- NbHf4C3N2 (space group Imm2, #44), (010) surface, 4.5-Å-thick slab: r2SCAN meta-GGA computed band gap 0.00 eV
- In3NAs2 (space group P3m1), (11-20) surface, 8.1 Å film: GGA-PBE electron affinity χ 4.43 eV
- TaSrNO2 (space group Pmc2_1, #26), (010) surface, 5.7-Å-thick slab: MACE-MPA-0 (machine-learned potential) surface energy γ 0.99 J/m^2
- ordered Sb2Se0.5Te2.5 (space group P-1, #2), neutral Sb self-interstitial, 30-atom supercell, referenced to the pure elements: r²SCAN+rVV10 (remark: doubtful: it includes the strain energy of another functional's geometry) formation enthalpy 2.30 eV
- ordered CdI1.5Cl0.5 (space group R-3m, #166): PBE+D3(BJ) computed band gap 1.91 eV
- CuNi2Ir (space group Pmmm, #47), (110) surface, 4.2-Å-thick slab: GGA-PBEsol electronic DOS in a window of about ±0.2 eV centered on the Fermi energy 1.853 states/eV per atom
- Ti6GaAl5 (space group C2/m), neutral Al vacancy (site 1 of 3), 36-atom cell, from the pure elements: r2SCAN meta-GGA (remark: doubtful: it includes the strain energy of another functional's geometry) formation enthalpy 2.84 eV
- NiPd2PtSi2Ge2 (space group Pm, #6): GGA-PBE electronic DOS in a window of about ±0.4 eV centered on the Fermi energy 0.282 states/eV per atom
- ordered GaAs0.6Sb0.4 (space group R3m, #160): MACE-MPA-0 (machine-learned potential) enthalpy of formation -0.24 eV atom⁻¹
- wurtzite GaAs (space group P63mc): GGA-PBEsol volume per atom 23.0 Å³/atom; vs expt.: GaAs (F-43m): volume = 22.59 Å³/atom (diffraction)
- Al5GaSb6 (space group Pm, #6), neutral Ga-on-Al antisite defect (site 3 of 5), calculated in a cell of 24 atoms: GGA-PBEsol average displacement of first-nearest-neighbor atoms away from the defect site -0.012 Å, maximum atomic displacement in the host lattice 0.014 Å
- MoGe2 (space group Pnma, #62), neutral Ge vacancy (8-fold site), 24-atom supercell, Mo-rich conditions: MACE-MPA-0 (machine-learned potential) formation enthalpy 1.17 eV
- CoMnHf2 (space group P4/mmm, #123), (110) surface, 6.6-Å-thick slab: PET-MAD-S 1.6 (machine-learned potential) surface energy γ 2.64 J/m^2
- Ga5AlSbP5 (space group Cm): PET-MAD-S 1.6 (machine-learned potential) volume per atom 21.6 Å³/atom
- wurtzite CdSe, (11-20) surface, 10.8-Å-thick slab: PBE+D4 computed band gap 1.44 eV; vs expt.: bulk CdSe (hexagonal, P63mc): band gap = 1.75 eV
- Ga2La (space group Imma, #74), (001) surface, 4.2-Å-thick slab: r²SCAN+D3(BJ) workfunction 2.88 eV
- Ag2AuTi (space group P4/mmm, #123), (110) surface, 7.1-Å-thick slab: GGA-PBEsol mean nearest-neighbour (NN) spacing 2.770 Å, slab thickness between the outermost nuclei 4.842 Å, minimum nearest-neighbour distance 2.713 Å
- stishovite (SiO2), N replacing O, biaxial ε∥ = -3.6% on (001), doping level 1/16: DFT-LDA total spin moment per cell 1 Bohr magnetons, maximum local spin moment 0.283 Bohr magnetons
- InSc4Y3N8 (space group Pmmm, #47), neutral N vacancy (next to 4 Sc and 2 Y), 32-atom supercell, referenced to the pure elements: GGA-PBEsol formation enthalpy 3.39 eV
- skippenite (Bi2Se2Te) (space group R-3m), sheet, 3 layers: HSE06@PBE computed band gap 1.25 eV; vs expt.: bulk Bi2Se2Te (alloy, R-3m): band gap = 0.25 eV (ARPES at 10-80 K)
- ordered Ga0.8Al0.2P (space group R3m, #160), (11-20) surface, 5.8-Å-thick slab: vdW-DF-cx computed band gap 0.36 eV
- Al6Sb5As (space group Pm, #6), neutral Sb vacancy (site 4 of 5), 24-atom supercell, referenced to the pure elements: GGA-PBEsol formation enthalpy 3.13 eV
- NbWSSe3 (space group P3m1), neutral Se vacancy (site 1 of 3), 24-atom cell, from the pure elements: PBE+D3(BJ) formation enthalpy 3.42 eV
- C40 TaSi2, (0001) surface, 10.9-Å-thick slab: GGA-PBEsol electronic DOS in a window of about ±0.2 eV centered on the Fermi energy 0.708 states/eV per atom
- Sn9Si (space group Cm), neutral Sn vacancy (site 5 of 9), 30-atom cell: r2SCAN meta-GGA electronic DOS in a window of about ±0.4 eV centered on the Fermi energy 0.279 states/eV per atom
- ZnNaAs (space group P4/nmm, #129), Ga replacing Zn, 1 out of 8: DFT-LDA computed ε(lowest unoccupied) − ε(highest occupied) 0.000 eV
- TaAs2 (space group C2/m, #12), (100) surface, 12.2-Å-thick slab: GGA-PBE workfunction 4.80 eV
- FeCoSeTe (space group Pmm2), sheet, 1 layer: MACE-MPA-0 (machine-learned potential) (remark: doubtful: it includes the strain energy of another functional's geometry) enthalpy of formation -0.15 eV atom⁻¹
- Sn2Cd3Ag3 (space group Pmm2, #25), Ga replacing Sn (12-fold site), with 25% gallium: GGA-PBEsol b 6.021 Å, average distance from the dopant site to its 12 nearest neighbors 3.013 Å, per-atom volume change ΔV/V0 -3.497 %
- Cd2BiSbGa2S8 (space group C2, #5): GGA-PBEsol hole eff. mass (directional harmonic avg.) 0.743 mₑ
- ZnSiN2 (space group P3m1, #156): r²SCAN+D3(BJ) hole eff. mass (directional harmonic avg.) 0.758 mₑ
- SnIr3O8 (space group P2/m, #10), neutral interstitial H, 24-atom supercell, referenced to the pure elements: GGA-PBE (remark: doubtful: it includes the strain energy of another functional's geometry) formation enthalpy 0.17 eV